Computed values

Nb2SnZnO8 [#15] / DFT-r2SCAN / magnetic moment: 0.00 Bohr magnetons per atom
Ca3N [#193] / r2SCAN+rVV10 / formation energy per atom: -0.67 eV per atom
BaB2F8 [#12] / DFT-r2SCAN / volume per atom: 12.6 Å³ per atom; vs experimental value: volume 12.61 Å³/atom (200 K, diffraction)
Sn4Cu4Ca3 [#71] / DFT-r2SCAN / incompressibility: 65 GPa